## CoPd3 [P63/mmc, hexagonal]
PBEsol results
volume: 14 Å^3/atom

## MnAsTe2 [P-3m1, trigonal], 3 + 3 superlattice
PBEsol+DMFT results
long-time d-shell moment in the paramagnet (maximum over sites): 4.031 μ_B
maximum short-time (τ = 0) d-shell moment: 4.105 μ_B

## MnPd2Pt2Ni3 [P4/nmm, tetragonal], 2 + 2 superlattice
PET-OMat-S (machine-learned potential) results
VRH shear modulus G: 70.17 GPa
Young's modulus E in the Hill approximation: 183.1 GPa
Poisson's ratio (Voigt–Reuss–Hill average): 0.305
vL (polycrystal): 4.427 km s⁻¹
transverse sound velocity vt of the polycrystalline aggregate: 2.346 km s⁻¹
Debye temperature derived from elastic moduli: 327.2 K

## ordered Hf0.25Zr0.25Ti0.5Se0.5Te1.5 [Pm, monoclinic], 1 + 1 superlattice
r²SCAN+rVV10 results
N(E) within ~0.4 eV of EF: 0.362 states/eV per atom

## TmAl3 [Pm-3m]
PBEsol results
N(E) within ~0.4 eV of EF: 2.034 states/eV per atom
near-EF spin polarization: -83.86 %
maximum local spin moment: 1.316 μ_B

## RuB2 [Pmmn]
MACE-MPA-0 (machine-learned potential) results
volume: 9 Å^3/atom
expt.: volume = 8.97 Å³/atom (diffraction)

## ordered Ta0.5Nb0.5N [Pmm2, orthorhombic], 2 + 2 superlattice
HSE06 results
N(E) within ~0.4 eV of EF: 0.092 states/eV per atom

## TiGeO4 [I41/a]
PBEsol results
strong-absorption onset (α = 10 μm⁻¹): 2.774 eV
589 nm reflectivity: 23.06 %
real refractive index (589 nm): 2.848
extinction coefficient κ (λ = 589 nm): 0.000
real refractive index (193 nm): 2.229
extinction coefficient κ (λ = 193 nm): 1.701

## ScHf2As [Cmcm, orthorhombic]
SevenNet-l3i5 (machine-learned potential) results
ΔHf: -0.7 eV per atom

## barium zincate [R-3m, rhombohedral]
HSE06+BSE results
median photon energy of the optical transitions: 6.937 eV

## SrInBi2 [P4/mmm, tetragonal]
PBEsol results
bulk modulus B0: 43 GPa

## Zr2HfGeO8 [P-1, triclinic], 2 + 2 superlattice
PET-OMAD-S (machine-learned potential) results
volume: 11 Å^3/atom

## ordered Sr0.5Ca0.5RhO [Pmmm, orthorhombic], 2 + 2 superlattice
r²SCAN results
ΔHf: -1.4 eV per atom

## Nb2Mo4Co3Ru3 [Pmm2, orthorhombic], 1 + 1 superlattice
PBEsol results
average distance from Co to its 12 nearest neighbors: 2.694 Å

## Ca2Pt2Al [Immm, orthorhombic]
PBEsol results
volume: 21 Å^3/atom

## NaPoSeS [I-4m2, tetragonal], 1 + 1 superlattice
PBEsol results
remark: doubtful
N(E) within ~0.4 eV of EF: 0.264 states/eV per atom